DFT (LDA) gives Ge4SSe3 (space group Pm) (+1% uniaxial strain along [001], other dimensions held) (remark: doubtful) a directional harmonic mean hole mass ⟨1/m$_h$*⟩⁻¹ of 0.560 m_e.

vdW-DF-cx gives cubic perovskite cesium lead bromide a calculated E$_g$ (direct) of 1.610 eV.

Experimentally, CaCu2Si2 (I4/mmm) has a volume of 16.32 Å³/atom (diffraction). LAK predicts that CaCu$_2$Si$_2$ (calcium copper silicide) (space group I4/mmm) has a volume per atom of 16.5 Å3/atom.

DFT-PBEsol predicts that Pb$_7$S$_4$Se$_3$ (space group R$\bar{3}$m) (uniaxially strained by -3% along [11$\bar{2}$0]) has a c-axis lattice parameter of 73.44 Å, a D$_{calc}$ of 8.139 g/cc, an avg. NN distance r$_{NN}$ of 2.962 Å, a d$_{min}$(S–first shell) of 2.936 Å, a largest S–ligand distance in the first coordination shell of 2.966 Å and a mean transverse strain ε$_{trans}$ of 0.981 %.

mBJ predicts that YSc$_5$GaN$_7$ (yttrium scandium gallium nitride) (space group Cm) has a directional harmonic mean hole mass ⟨1/m$_h$*⟩⁻¹ of 0.526 m_e.

PBE+D3(BJ) gives WSeTe (space group P6$_3$mc) (uniaxially strained by +2% along [11$\bar{2}$0]) (remark: doubtful) an electron effective mass of 0.45 m_e.

DFT-PBE gives TaW$_4$N$_5$ (tantalum tungsten nitride) (space group P$\bar{6}$m2) (constrained to the TaNb$_4$N$_5$ lattice) a density of states within about 0.2 eV of the Fermi energy of 0.464 states/eV per atom.

DFT-r2SCAN predicts that the W-Mo-Pt compound WMoPt$_2$ (space group Pm) has a density of states within about 0.2 eV of the Fermi energy of 0.713 states/eV per atom.

In experiments on MnSi (P213), the saturation moment per atom is 0.2 μB (magnetization measurement). PW91 predicts that B20 manganese monosilicide (space group P2$_1$3) has a magnetic moment per atom of 0.45 μB/atom.

DFT-PBEsol predicts that wurtzite GaAs (space group P63mc) has a lowest Γ-point phonon frequency excluding acoustic modes (imaginary reported as negative) of 53.13 cm⁻¹.

DFT-HSE06 gives a sheet of HfSnSe$_2$Te$_2$ a calculated band gap of 0.00 eV.

HSE06@PBE gives W$_3$MoO$_{12}$ (tungsten molybdenum oxide) (space group Cm) a calculated band gap of 2.79 eV.

DFT-PBE gives CoNiCu (space group I4mm) a free-carrier plasma energy in the c direction of 5.763 eV, a direction-averaged resistivity scaling figure of merit (ρ$_{0λ}$) of 6.989 10⁻¹⁶ Ω m², a product of resistivity and electron mean free path in the ab plane of 6.484 10⁻¹⁶ Ω m² and a product of resistivity and electron mean free path along the c direction of 8.279 10⁻¹⁶ Ω m².

DFT-PBE predicts that the Ni-Ag compound NiAg (space group Pm$\bar{3}$m) has a calculated band gap of 0.00 eV.

DFT-PBE gives dicalcium silicate (space group P6$_3$mc) (remark: doubtful: it includes the strain energy of another functional's geometry) an energy relative to the Pnma phase of 228.6 meV/atom.

SevenNet-l3i5 (machine-learned potential) predicts that the Ti-Co-Al compound TiCo$_2$Al (space group P4/mmm) (under biaxial strain of -1% in the (001) plane) has an energy difference ΔE with respect to the unstrained lattice of 1.159 meV/atom and a direction-averaged in-plane stress σ$_{ip}$ (positive for tension) of -1.487 GPa.

Experiment gives ZrTiO4 (alloy, Pbcn) a band gap of 3.65 eV (diffuse reflectance at room temperature). DFT-HSE06 predicts that ZrTiO4 (space group P-4m2) has a calculated E$_g$ (direct) of 3.972 eV.

DFT-PBEsol predicts that monoclinic InGaO$_3$ (space group C2/m) (under biaxial strain of -0.8% in the (001) plane) (remark: doubtful) has a directional harmonic mean hole mass ⟨1/m$_h$*⟩⁻¹ of 3.229 m_e.

DFT-PBE gives LiAg3 (space group I4/mmm) (+1% biaxial strain in the (001) plane) a density of states within about 0.2 eV of the Fermi energy of 0.290 states/eV per atom, a mean magnitude of the group velocity on the Fermi surface of 10.84 10⁵ m/s, an energy difference ΔE with respect to the unstrained lattice of 0.684 meV/atom and a direction-averaged in-plane stress σ$_{ip}$ (positive for tension) of 0.471 GPa.

revTPSS gives HfZr$_3$O$_8$ (hafnium zirconium oxide) (space group Pm) a directional harmonic mean hole mass ⟨1/m$_h$*⟩⁻¹ of 2.224 m_e.

SevenNet-0 (machine-learned potential) gives Mg$_2$CdZnO$_4$ (magnesium cadmium zinc oxide) (space group P3m1) (P3m1 ordering, 10% unlike pairs) an enthalpy of formation of -1.92 eV/atom.

PBE+D3(BJ) predicts that AlB3N4 (space group P-6m2) (remark: doubtful) has a c-axis lattice parameter of 13.56 Å.

DFT-PBE predicts that the Mn-Fe compound MnFe$_2$ (space group P$\bar{3}$m1) (under biaxial strain of -3% in the (0001) plane) has a lowest Γ-point phonon frequency excluding acoustic modes (imaginary reported as negative) of 126.8 cm⁻¹.

GFN1-xTB (tight binding) predicts that NbTi$_3$O$_8$ (niobium titanium oxide) (space group P2/m) has a volume per atom of 9.5 Å3/atom.